{"formula": "PtS", "sg": "P42/mmc", "case": "at 3 GPa", "xc": "HSEsol", "calculated band gap [eV]": 1.58, "observed": "PtS (tetragonal, B17, P42/mmc): band gap 0.64 eV (polycrystal, thermal gap, p-type)"}
{"formula": "LiRb2TeF", "sg": "P4/mmm", "xc": "PBEsol+D3(BJ)", "volume per atom [Å3/atom]": 26.4}
{"formula": "ZrZn7", "sg": "Fm-3m", "xc": "GGA-PBEsol", "remark": "without LO-TO splitting", "highest optical phonon frequency at Γ [1/cm]": 241}
{"formula": "SrAg2Sn3", "sg": "P6/mmm", "xc": "HSEsol", "lowest zone-center optical phonon frequency (negative if imaginary) [1/cm]": 27.39}
{"formula": "Sr2OIBr", "sg": "Ima2", "xc": "LDA", "conduction-band effective mass [m0]": 0.30}
{"formula": "Sr2GeSe4", "sg": "Ama2", "xc": "GGA-PBEsol", "lowest zone-center optical phonon frequency (negative if imaginary) [1/cm]": 34.67, "mean electronic dielectric constant ε∞": 6.492, "long-wavelength index of refraction (isotropic average)": 2.548}
{"formula": "low-pressure magnesium boron nitride", "case": "biaxially strained by +0.5% in the (11-20) plane", "xc": "PET-OMat-S (machine-learned potential)", "volume per atom [Å3/atom]": 12.7, "observed": "unstrained Mg3BN3 (P63/mmc): volume 12.46 Å³/atom (diffraction)"}
{"formula": "CdHg2Zn2Se5", "sg": "I-4m2", "case": "biaxially strained by -1% in the (001) plane", "xc": "r2SCAN+SOC", "volume per atom [Å3/atom]": 26.2}
{"formula": "V2Al3", "sg": "P4/m", "xc": "LAK", "volume per atom [Å3/atom]": 14.5}
{"formula": "YLuO3", "sg": "Pnma", "case": "biaxially strained by +1.5% in the (001) plane", "xc": "GGA-PBEsol", "lowest zone-center optical phonon frequency (negative if imaginary) [1/cm]": 25.89, "mean electronic dielectric constant ε∞": 4.519, "long-wavelength index of refraction (isotropic average)": 2.126}
{"formula": "Na2MgPbSe4", "sg": "I-4", "case": "under 1 GPa", "xc": "BEEF-vdW", "volume per atom [Å3/atom]": 30.3}
{"formula": "Hf3TiCN3", "sg": "Pmm2", "xc": "HSE", "remark": "doubtful: the k-mesh, or the interpolation on it, may be too coarse", "electronic density of states near the Fermi level (within about 0.2 eV) [states/eV per atom]": 0.266}
{"formula": "Hg3Ga3Sb2AsTe3", "sg": "Cm", "xc": "r²SCAN", "electronic density of states near the Fermi level (within about 0.4 eV) [states/eV per atom]": 0.055, "E_mix (ref. HgGaSbTe and HgGaAsTe, both R3m) [meV per atom]": -1.343}
{"formula": "CaMg5Se6", "sg": "C2/m", "xc": "r²SCAN", "volume per atom [Å3/atom]": 21.4}
{"formula": "ZnCdAl2Br8", "sg": "P1", "case": "on the lattice of ZnCdAl2Cl8", "xc": "SevenNet-l3i5+D3(BJ) (machine-learned potential)", "remark": "without LO-TO splitting", "highest optical phonon frequency at Γ [1/cm]": 436}
{"formula": "PrMn2SiGe", "sg": "Cmcm", "xc": "MS1", "remark": "doubtful: it includes the strain energy of another functional's geometry", "E_mix (ref. PrMn2Si2 and PrMn2Ge2, both I4/mmm) [meV per atom]": 9.969}